Simulation summary

At the PBEsol level, MgTiO3 (space group P4mm) (remark: doubtful) shows an electron effective mass of 0.94 mₑ. According to PBEsol, GeSi₂N₄ (space group P2₁/m, No. 11) ((001) in-plane biaxial strain of -3.6%, no out-of-plane cell relaxation) has a mean biaxial stress (tension positive) of -21.76 GPa. At the PBE+D3(BJ) level, Ba₄Zn₂AsPBi₂ (space group Cm, No. 8) (under biaxial strain of +1.5% in the (001) plane) shows an electron effective mass of 0.62 mₑ. According to MACE-MPA-0 (machine-learned potential), TiCoNi₂Al₂ (space group Amm2, No. 38) (uniaxial strain ε = -0.8% along [010]) has a volume of 12.5 Å3/atom. According to HSE06@PBE, AlGa2As3 (space group P3m1) has a calculated band gap E_g of 1.53 eV. According to MACE-MPA-0 (machine-learned potential), V₃B₄ (space group Immm, No. 71) (under biaxial strain of +1.6% in the (001) plane) has a volume of 8.8 Å3/atom. Experimentally, unstrained V3B4 (Immm) has a volume of 8.52 Å³/atom (diffraction). According to PBEsol, ordered Al₀.₅Ga₀.₅P (space group P3m1, No. 156) has a frequency of the lowest Γ-point optical mode (negative values denote imaginary frequencies) of 85.78 1/cm, a relative permittivity ε_r (electronic contribution, averaged over directions) of 9.447 and a static refractive index n(0) averaged over directions of 3.074. At the PBE+D3(BJ) level, Ta₃MoS₇Se (space group P3m1, No. 156) shows a volume of 18.8 Å3/atom. According to PBEsol, cubic perovskite BTO (+1% strain along the [110] axis, no transverse cell relaxation) has a calculated E_g^dir of 1.842 eV. In experiments on unstrained BaTiO3 (Pm-3m), the band gap is 3.41 eV (thermal gap from high-temperature equilibrium conductivity (above 600 C), conductivity minimum vs PO2). At the r²SCAN level, ordered Zn₀.₂₅Hg₀.₇₅Se (space group P4̄3m, No. 215) shows an E_f of -0.39 eV/atom. At the LDA level, YScInN₃ (space group P3m1, No. 156) (+1.2% shear deformation between [112̄0] and [0001]) (remark: doubtful) shows a directionally averaged hole effective mass (harmonic mean) of 0.517 mₑ. According to PBEsol, Hf₃SnS₈ (space group I4̄2m, No. 121) has a length of lattice vector a of 6.138 Å, a unit-cell edge length c of 12.81 Å, a theoretical density of 6.265 g/cm³ and a ⟨d_NN⟩ of 2.480 Å. At the LDA level, ZrTiGeSi₃ (space group C2, No. 5) (under biaxial strain of -2% in the (001) plane) shows a longest Si bond length in the first coordination shell of 3.274 Å and an ε_⊥ (normal to the (001) plane) of 0.640 %. At the PBE level, Mg₅CdO₆ (space group C2/m, No. 12) (under biaxial strain of +0.75% in the (001) plane) shows a directionally averaged hole effective mass (harmonic mean) of 1.320 mₑ. According to AM05, Be₂Zn₂STe₃ (space group Cm, No. 8) has a volume of 23.0 Å3/atom. According to PBE, beta-gallium(III) oxide (space group C2/m, No. 12) (uniaxial strain ε = +2% along [010]) has a length of lattice vector a of 12.33 Å, a b-axis lattice constant of 3.149 Å, a unit-cell edge length c of 5.889 Å, a theoretical density of 5.607 g/cm³, a ⟨d_NN⟩ of 1.890 Å and a shortest center-to-vertex distance in the Ga coordination polyhedron of 1.860 Å. In experiments on Ga2O3 (beta (monoclinic), C2/m), a = 12.2 Å (300 K, on the paper's own axes). In experiments on unstrained Ga2O3 (β, C2/m), the density is 5.95 g/cm³. According to LDA, TaWCrC (space group P-3m1) (+2.4% uniaxial strain along [0001], other dimensions held) has a ⟨d_NN⟩ of 2.267 Å, a shortest center-to-vertex distance in the Cr coordination polyhedron of 2.640 Å and a longest Cr bond length in the first coordination shell of 2.974 Å. At the revPBE level, ZnAl2O4 spinel (space group Fd-3m) (+3% biaxial strain in the (001) plane, other dimensions held) shows a calculated band gap E_g of 3.47 eV. At the PBEsol level, ordered Zr₀.₅Ti₀.₅O₂ (space group P4̄m2, No. 115) (in the GeTiO₄ lattice) (remark: doubtful) shows an electron effective mass of 1.09 mₑ. At the vdW-DF-C09 level, TiRhAl₂ (space group Pmc2₁, No. 26) shows a density of states within about 0.2 eV of the Fermi energy of 0.833 states/eV per atom. According to PBE+D3(BJ), 1T-HfS2 (space group P-3m1) (+2% uniaxial strain along [1-100], other dimensions held) (remark: without LO-TO splitting) has a highest optical phonon frequency at Γ of 325 1/cm. When unstrained HfS2 (1T, P-3m1) is measured, the highest zone-centre phonon is 337.4 cm⁻¹ (single crystal, 300 K, Raman scattering). At the PBEsol level, CrNbN₂ (space group P6̄m2, No. 187) shows an E_f of -0.89 eV/atom. According to LDA, a nanosheet of ordered ReS₁.₅Se₀.₅ (in the W₂S₃Se lattice) (remark: doubtful) has a workfunction of 5.06 eV. At the r²SCAN level, tungsten monosulfide (space group P6̄m2, No. 187) shows a density of states within about 0.2 eV of the Fermi energy of 0.817 states/eV per atom and an average band velocity magnitude at E_F of 5.788 10⁵ m/s.